First-principles data

Zr₄AuCu (Cmmm); DFT (PBEsol); lowest q = 0 optical phonon frequency ν_opt (minus sign if imaginary) 55.90 1/cm
TiIrPdCu (F-43m); rMS-RPBEl; ΔEf -0.51 eV per atom
chalcopyrite CdGeAs2 (I-42d), +2.4% shear strain between [001] and [110]; r2SCAN+rVV10 (remark: doubtful: the gap is so narrow that the bands may be crossed or inverted); calculated lowest direct bandgap 0.061 eV [experiment: unstrained CdGeAs2 (I-42d): band gap = 0.53 eV (0 K)]
TaRu2Cu (I-4m2); r2SCAN meta-GGA; cell volume per atom 14.1 Å³/atom
RaTiO₃ (Pm-3m); r2SCAN+D3(BJ)-ATM; ΔEf -3.31 eV per atom
tantalum(V) oxide (C2/m), under an applied pressure of 6 GPa; MS2; cell volume per atom 13.1 Å³/atom [experiment: Ta2O5 (Pmmm) at ambient pressure: volume = 12.73 Å³/atom (diffraction)]
LuHAt2 (P63/mmc); HSE06+D3(BJ) (remark: doubtful: it includes the strain energy of another functional's geometry); ΔEf -1.31 eV per atom
Cs2HgSiSe4 (I-42m); r2SCAN+SOC; ΔEf -0.92 eV per atom
ScRhPt₂ (P4/mmm), [100] axis strained uniaxially by +1%; DFT (PBEsol); density of states N(E) averaged over approximately EF ± 0.2 eV 0.816 states/eV per atom; mean Fermi speed 4.302 10⁵ m/s; strain-induced change in total energy 1.029 meV atom⁻¹; tension-positive uniaxial stress 2.234 GPa
Hf₃TeSe₅ (P31m); r2SCAN+D3(BJ); lowest q = 0 optical phonon frequency ν_opt (minus sign if imaginary) 56.58 1/cm
MgZn₄SeTe₄ (Imm2); DFT (PBEsol) (remark: doubtful); mean electronic dielectric constant ε∞ 8.035; orientation-averaged phonon thermal conductivity at 300 K 7.645 W m⁻¹ K⁻¹; orientation-averaged phonon thermal conductivity at 300 K for isotopically pure material 7.863 W m⁻¹ K⁻¹; n_avg (long-wavelength limit, mean over directions) 2.835
Cs₃La₂ScS₆ (Cm); r2SCAN meta-GGA; highest zone-center phonon frequency of the computed cell 262.0 1/cm; mixing energy relative to CsScS₂ and CsLaS₂ in the R3m structure 22.40 meV atom⁻¹
RbLi₂F₃ (Immm); AM05 (remark: doubtful: it relaxed to a cell whose proportions differ from the given one's by over 8%); bulk elastic modulus 43 GPa
NiAs-type PtSn (P63/mmc), +1.6% biaxial strain in the (11-20) plane; HSEsol+SOC; density of states N(E) averaged over approximately EF ± 0.2 eV 0.299 states/eV per atom; mean Fermi speed 12.03 10⁵ m/s; strain-induced change in total energy 6.639 meV atom⁻¹; average in-plane stress (tensile positive) 3.207 GPa
SrBi₂S₄ (Cmcm); r2SCAN meta-GGA; ΔEf -1.03 eV per atom
Ga₂PSb (I-42d); SCAN (remark: doubtful: it includes the strain energy of another functional's geometry); ΔEf -0.27 eV per atom
VMn₂ (I4/mmm); MACE-MPA-0 (machine-learned potential); VRH shear modulus G 88.45 GPa; isotropic Young's modulus in the Voigt–Reuss–Hill (VRH) scheme 229.0 GPa; c11 309.7 GPa; c12 121.9 GPa; c13 120.5 GPa; c33 326.6 GPa
In₄GaP₄As (Imm2); r2SCAN meta-GGA; mass density 4.814 g/cc; avg. NN distance rNN 2.518 Å; unit-cell parameter a 4.133 Å; lattice parameter b 4.133 Å; unit cell dimension c 29.40 Å; mean bond length between the As site and its 4 nearest neighbours 2.608 Å
CdGaAsS (R3m); HISS; electron effective mass m* 0.10 m_e
Pb₄Mg₂S₃Se₃ (C2/m); MACE-MPA-0 (machine-learned potential); bulk elastic modulus 48 GPa
Zr₂Si₃C₄Ge (R3m), under an applied pressure of 6 GPa; r2SCAN meta-GGA; density of states N(E) averaged over approximately EF ± 0.2 eV 0.294 states/eV per atom
ZnTe (P63/mmc); r2SCAN meta-GGA; unit-cell parameter a 4.064 Å; unit cell dimension c 6.631 Å; mass density 6.757 g/cc; avg. NN distance rNN 2.873 Å; mean nearest-neighbour (NN) distance of zinc for a coordination number of 6 2.873 Å [experiment: ZnTe (F-43m): density = 5.636 g/cm³ (300 K)]
MoCo₄Al₃ (P4/mmm); SevenNet-0 (machine-learned potential); VRH shear modulus G 50.43 GPa; isotropic Young's modulus in the Voigt–Reuss–Hill (VRH) scheme 139.5 GPa; c11 286.3 GPa; c12 125.9 GPa; c13 182.8 GPa; c33 232.7 GPa
half-Heusler MgCuSb; BEEF-vdW; calculated band gap 0.00 eV